Calculated properties

Q: What does r2SCANh give for BiSbTe2 (space group P3m1) (biaxially strained by -2.4% in the (0001) plane) (remark: doubtful: the gap is so narrow that the bands may be crossed or inverted)?
A: The computed band-gap energy is 0.05 eV.

Q: What does r²SCAN give for Mg2ZrO4 (space group Fd-3m)?
A: The computed band-gap energy is 5.31 eV.

Task: estimate the r²SCAN result for Ni2InSb (space group P2_1) (under an applied pressure of 4 GPa).
Answer: computed band-gap energy 0.00 eV

Q: What does GGA-PBEsol give for inverse perovskite Ca3SnO (biaxially strained by +0.75% in the (001) plane)?
A: The computed band-gap energy is 0.00 eV.

Q: What does LDA give for YLuO3 (space group P3m1)?
A: The computed band-gap energy is 4.03 eV.

Task: estimate the GGA-PBEsol result for RuB4 (space group Pnnm) (-1.2% uniaxial strain along [100]).
Answer: computed band-gap energy 0.00 eV

Q: What does r²SCAN give for SrH2 (strontium hydride) (space group Pnma) (constrained to the BaH2 lattice)?
A: The computed band-gap energy is 3.56 eV.

Task: estimate the GGA-PBEsol result for TiSi3O8 (space group C2) (remark: doubtful).
Answer: computed band-gap energy 4.45 eV

Experimentally, Si3N4 (amorphous) has a band gap of 5.0 eV (stoichiometric).
Task: estimate the PW91 result for β-silicon nitride.
Answer: computed band-gap energy 4.36 eV

Q: What does GGA-PBE give for HfTaFe4 (space group P6_3mc) (biaxially strained by -1.5% in the (0001) plane)?
A: The computed band-gap energy is 0.00 eV.

Experimentally, MgZn2O3 (alloy, P63mc) has a band gap of 3.99 eV (film, optical transmission).
Task: estimate the HSE06@PBE result for MgZn2O3 (space group Imm2) (-1.2% axial strain in the [001] direction).
Answer: computed band-gap energy 3.29 eV

Task: estimate the mBJ result for GaIn2AsSb2 (space group Imm2) (remark: doubtful: the gap is so narrow that the bands may be crossed or inverted).
Answer: computed band-gap energy 0.14 eV